Computed values

We ran PET-OMat-S (machine-learned potential) on wurtzite aluminum monophosphide and found that its mean atomic volume is 21 Å³/atom.
When Al2TeSe in R3m is calculated with PBE+D3(BJ), the mean atomic volume is 27 Å³/atom.
When K2ClI in P4/mmm is calculated with r²SCAN, the mean atomic volume is 39 Å³/atom.
When alpha-PbO2-type germanium(IV) oxide in Pbcn is calculated with rigid-ion Morse (force field), the mean atomic volume is 9 Å³/atom. In experiments on GeO2 (P42/mnm), the volume is 9.22 Å³/atom (diffraction).